Calculations on AgAl4 (space group R-3m) with HSE06 (remark: without LO-TO splitting) yield a highest zone-center phonon frequency of 331 cm⁻¹.

With HISS, we obtain for Rb3MoO3F3 (space group R3) a lowest optical phonon at the zone centre (negative if imaginary) of 62.31 cm⁻¹.

With PBEsol, we obtain for WGe5C6 (space group C222, #21) a lowest optical phonon at the zone centre (negative if imaginary) of 135.1 cm⁻¹.

With PBEsol+D3(BJ), we obtain for zinc germanium arsenide (space group R3m, #160) a volume of 21.9 Å³ per atom. Measurements on ZnGeAs2 (I-42d) find a volume of 22.40 Å³/atom (diffraction).

With MACE-MPA-0+D3(BJ) (machine-learned potential), we obtain for Cs2NaRhI4Br2 (space group C2/m, #12) a shear modulus (Hill average) of 5.45 GPa, a Young's modulus (Hill average) of 13.75 GPa, a Poisson's ratio (Hill average) of 0.262, a longitudinal speed of sound in a polycrystal of 1.908 km/s, a transverse speed of sound in a polycrystal of 1.083 km/s and an elastic Debye temperature of 106.8 K.

With HSE06, we obtain for Al8NP7 (space group P-4m2, #115) (at 1.5 GPa) a calculated smallest direct gap of 1.690 eV.

With LDA, we obtain for laitakarite (Bi4Se2S) a formation energy of -0.26 eV per atom.

With evGW@r²SCAN, we obtain for SrZnTeO5 (space group C2/c) a calculated band gap of 5.00 eV.

With r²SCAN, we obtain for SnSi2 (space group Imma, #74) (-2.25% biaxial strain in the (001) plane, other dimensions held) a mean distance to the nearest neighbour of 2.401 Å, a shortest distance from Sn to its first shell of neighbours of 2.556 Å and a longest distance from Sn to its first shell of neighbours of 2.733 Å.

With LDA, we obtain for ordered Ba0.75Ca0.25Se (space group P4/mmm, #123) (-1.5% uniaxial strain along [110]) a calculated band gap of 1.71 eV.

Calculations on ZrPd (space group P4/nmm, #129) (on the lattice of TaPd) with AM05 yield a density of states within about 0.2 eV of the Fermi level of 0.787 states/eV per atom.

Calculations on MgK2ZnH4F2 (space group I4/mmm, #139) with B3LYP (remark: doubtful: the cell and its end members may not have kept one structure) yield an energy of mixing from MgK2ZnF6 and MgK2ZnH6 in the Fm-3m structure of -19.43 meV/atom.

Calculations on lutetium nickel borocarbide (space group I4/mmm, #139) (+0.5% uniaxial strain along [001]) with HSE06 yield a density of states within about 0.2 eV of the Fermi level of 0.397 states/eV per atom, an energy relative to the unstrained cell of 0.108 meV/atom and a uniaxial stress, positive in tension of 0.929 GPa.

With HSE06, we obtain for ScTiFe4 (space group F-43m) (remark: doubtful: it includes the strain energy of another functional's geometry) a formation energy of -0.17 eV per atom.

Calculations on Ga2Al2P3Sb (space group R3m, #160) with MACE-MPA-0 (machine-learned potential) yield a volume of 22.8 Å³ per atom.

Calculations on Sc3SiC (space group Pm-3m, #221) with r²SCAN yield a lowest optical phonon at the zone centre (negative if imaginary) of 178.2 cm⁻¹.

Calculations on Cu2CdSiSe2Te2 (space group C2) with GW (G0W0@r²SCAN) yield a calculated smallest direct gap of 0.979 eV.

With r²SCAN+D3(BJ)-ATM, we obtain for ordered NbS1.25Se0.75 (space group Cm, #8) (on the lattice of Mo4S5Se3) a density of states within about 0.4 eV of the Fermi level of 0.671 states/eV per atom.

Calculations on Hg2ZnSSe2 (space group Imm2) with MACE-MPA-0 (machine-learned potential) yield a formation energy of -0.36 eV per atom.

With AM05, we obtain for MgCdSSe (space group Pmm2) a volume of 25.5 Å³ per atom.

With PBEsol, we obtain for CuAgCoBr4 (space group I-4, #82) (+1.5% uniaxial strain along [110]) (remark: without LO-TO splitting) a highest zone-center phonon frequency of 241 cm⁻¹.

With optB88-vdW, we obtain for Sc3As2 (space group R-3m, #166) a formation energy of -1.03 eV per atom.

With r²SCAN, we obtain for TaCrSiC3 (space group P3m1) a formation energy of 0.06 eV per atom.

Calculations on V2CSe2 (space group R-3m) (on the lattice of Nb2CSe2) with r²SCAN+D3(BJ) yield a lowest optical phonon at the zone centre (negative if imaginary) of 97.24 cm⁻¹.